| compound | symmetry | system | theory | remark | result | lab value |
|---|---|---|---|---|---|---|
| Au₂Si | P6₃/mmc | - | PET-OMat-S (machine-learned potential) | doubtful: it relaxed to a cell whose proportions differ from the given one's by over 8% | average volume per atom 17 Å^3/atom | - |
| fluorite ZrO₂ | - | - | PBE0@PBE | - | theoretical Eg^dir 6.448 eV | ZrO2 (monoclinic, P21/c): smallest direct gap = 5.3 eV (electron energy loss spectroscopy) |
| SrK₄Se₂F₂ | P4/mmm | -1.2% uniaxial strain along [001] | PBE+D3(BJ) | - | lattice parameter a 4.703 Å; unit-cell edge length c 14.45 Å; mass per unit volume 2.285 g/cm3; avg. NN distance rNN 2.764 Å; min. K–1NN distance 2.514 Å; maximum first-shell K–neighbour separation r_max 2.514 Å | - |
| Ni₃La₆Lu | P6₃mc | - | PBE | - | largest atomic spin magnetic moment 0.000 μ_B | - |
| BiSbSe₂Te | - | ultrathin sheet | PBE | - | theoretical E_gap 0.8 eV | - |
| Ti₂SSe₃ | P3m1 | on the lattice of Sn2SSe3 | PBE+D3(BJ) | doubtful | density of states within about 0.2 eV of the Fermi energy 0.224 states/eV per atom | - |
| Al₄CuRu | P4/nmm | -2% biaxial strain in the (001) plane | PBE | - | lattice parameter a 4.052 Å; unit-cell edge length c 11.94 Å; mass per unit volume 4.615 g/cm3; avg. NN distance rNN 2.509 Å; min. Cu–1NN distance 2.489 Å; maximum first-shell Cu–neighbour separation r_max 2.533 Å | - |
| SnMgO₂ | P2₁/m | - | revPBE+D3(BJ) | - | average volume per atom 15 Å^3/atom | - |
| W₂CsN₆ | Fd-3m | at 10 GPa | r2SCAN | - | theoretical E_gap 0.0 eV | - |
| L10 FePd | P4/mmm | - | EAM (force field) | - | C44 85.22 GPa; ν (Hill average) 0.357; vL (polycrystal) 4.971 km s⁻¹; transverse sound velocity vt of the polycrystalline aggregate 2.346 km s⁻¹; Debye characteristic temperature from elastic data 331.2 K | - |
| WNbO₅ | I4mm | at 8 GPa | PBE | - | density of states within about 0.2 eV of the Fermi energy 0.265 states/eV per atom | - |
| InTe-I | - | +2.25% shear strain between [001] and [100] | SevenNet-0 (machine-learned potential) | - | strain energy -0.011 meV atom⁻¹; shear component of the stress tensor 0.026 GPa | - |